Simulation summary

[LDA] CrN (chromium nitride) (I4/mmm, no. 139) (remark: doubtful): electronic DOS in a window of about ±0.4 eV centered on the Fermi energy = 0.727 states/eV per atom
[PBEsol] LiGaO2 (Pna21): bulk elastic modulus = 90 GPa
[MACE-MPA-0 (machine-learned potential)] SnTiFe₂H₂ (tin titanium iron hydride) (Amm2, no. 38): E_f = 0.03 eV/atom
[PBEsol] PbSbAsO6 (P-31c): hole eff. mass (directional harmonic avg.) = 0.652 m_e
[r2SCAN] Mg2Zn3O5 (Imm2), -1.5% biaxial strain in the (010) plane: hole eff. mass (directional harmonic avg.) = 1.275 m_e, strain energy = 3.954 meV atom⁻¹, mean in-plane normal stress in the tension-positive convention = -3.449 GPa
[r2SCAN] Ge₄Si₅C₅ (Cm, no. 8): cell volume per atom = 13.7 Å³ per atom
[LDA] wurtzite Si₀.₅Ge₀.₅, +3.6% biaxial strain in the (0001) plane, other dimensions held (remark: without LO-TO splitting): highest phonon wavenumber at q = 0 (without LO–TO splitting) = 391 cm⁻¹ [experimental value: Si0.5Ge0.5 (diamond-type random alloy, Fd-3m): highest zone-centre phonon 490 cm⁻¹ (film, 300 K, Raman scattering)]
[MACE-MPA-0 (machine-learned potential)] Y-Ti-Fe-Co compound YTiFe₂Co₂ (Imm2, no. 44): bulk elastic modulus = 124 GPa
[PBE0@PBE] GeBi₂Sb₂S₇ (P3m1, no. 156): calculated bandgap energy = 1.44 eV
[PBEsol] Ca₂CuFeO₄ (calcium copper iron oxide) (P4/mmm, no. 123), +2.4% biaxial strain in the (001) plane: total magnetic moment per atom = 0.42 Bohr magnetons per atom
[MACE-MPA-0+D3(BJ) (machine-learned potential)] HfSSe (P3m1, no. 156), -4.5% uniaxial strain along [0001]: lowest optical phonon frequency at Γ (imaginary shown as negative) = 131.6 cm⁻¹
[HSE06] chalcopyrite CuAlTe₂, +2.4% uniaxial strain along [110]: calculated bandgap energy = 1.87 eV [experimental value: unstrained CuAlTe2 (I-42d): band gap 2.06 eV]
[PBEsol] ReMoS₆ (rhenium molybdenum sulfide) (P4/mmm, no. 123), at 4 GPa (remark: doubtful): electronic DOS in a window of about ±0.2 eV centered on the Fermi energy = 0.788 states/eV per atom
[PBE] MoSi₇C₈ (R3m, no. 160), at 4 GPa: volume change = -1.800 %
[SevenNet-0 (machine-learned potential)] ordered Hg₀.₂₅Mg₀.₇₅S (Cm, no. 8): isotropic shear modulus μ (Hill approximation) = 18.90 GPa, modulus of elasticity (Hill average) = 50.61 GPa
[SCAN] L21 ScAg₂In: electronic DOS in a window of about ±0.2 eV centered on the Fermi energy = 0.351 states/eV per atom, mean Fermi speed = 6.682 10⁵ m/s
[r2SCAN] SrAg2BiP (I4mm), on the lattice of SrPd2BiP: average distance from each atom to its closest neighbor = 2.685 Å, mean bond length between the Ag site and its 2 nearest neighbours = 2.477 Å
[PET-MAD-S 1.6 (machine-learned potential)] W₂MoO₉ (tungsten molybdenum oxide) (Cmmm, no. 65): bulk elastic modulus = 167 GPa
[MACE-MPA-0 (machine-learned potential)] SrNbSbS₆ (P312, no. 149), -3% uniaxial strain along [0001]: strain energy = 2.233 meV atom⁻¹, uniaxial stress (tension positive) = -0.918 GPa
[MACE-MPA-0 (machine-learned potential)] HfZr₂MoC₂N₂ (Cm, no. 8), +2.25% biaxial strain in the (001) plane: strain energy = 11.75 meV atom⁻¹, mean in-plane normal stress in the tension-positive convention = 6.575 GPa
[HSE06] ordered Hf₀.₅Zr₀.₅SnSe₄, free-standing 2D crystal, on the lattice of HfZrSn2S8: calculated E_g^dir = 1.276 eV
[PBE] SnC₄ (tin carbide) (R3m, no. 160): E_f = 1.31 eV/atom
[r2SCAN] Hf2ZrTiO8 (C222), +1.5% biaxial strain in the (001) plane, other dimensions held (remark: doubtful): hole eff. mass (directional harmonic avg.) = 3.218 m_e
[PBE] 3C-BaRuO₃, at 4 GPa: electronic DOS in a window of about ±0.2 eV centered on the Fermi energy = 0.618 states/eV per atom, spin polarization around the Fermi energy = 1.11 %, max. atomic spin moment m_s = 0.772 Bohr magnetons
[r2SCAN] SnAs (tin arsenide) (Fm3̄m, no. 225), on the lattice of SnP: electronic DOS in a window of about ±0.2 eV centered on the Fermi energy = 0.281 states/eV per atom, mean Fermi speed = 16.03 10⁵ m/s
[PBE] In6GaPAs6 (Imm2): longest As–X distance (X = first-shell neighbor) = 2.671 Å
[PET-OMat-S (machine-learned potential)] CaCdC₂O₆ (R3̄, no. 148), +0.5% biaxial strain in the (10-10) plane: strain energy = 0.213 meV atom⁻¹, mean in-plane normal stress in the tension-positive convention = 0.561 GPa
[PBE] Na₂HgO₂ (sodium mercury oxide) (I4/mmm, no. 139), +3.6% shear strain between [100] and [001]: average distance from each atom to its closest neighbor = 2.151 Å, minimum distance from Hg to its nearest neighbors = 2.011 Å, longest Hg–X distance (X = first-shell neighbor) = 2.011 Å
[LDA] trigonal LiNbO₃: calculated E_g^dir = 3.492 eV [experimental value: smallest direct gap 4.3 eV (single crystal, 298 K, direct transition)]
[PBEsol] Fe3Ge (Pm-3m): ρ = 8.662 g/cm^3, average distance from each atom to its closest neighbor = 2.534 Å, a-axis length = 3.584 Å, mean bond length between the Fe site and its 12 nearest neighbours = 2.534 Å [experimental value: a = 3.66 Å (cubic L1_2 (ε1))]
[MACE-MPA-0+D3(BJ) (machine-learned potential)] Ga₂Al₂SiO₈ (Cm, no. 8), -0.75% biaxial strain in the (001) plane: cell volume per atom = 10.0 Å³ per atom
[PBE] Ta₂Ni₃Ge (tantalum nickel germanide) (P6₃/mmc, no. 194): total magnetic moment per atom = 0.00 Bohr magnetons per atom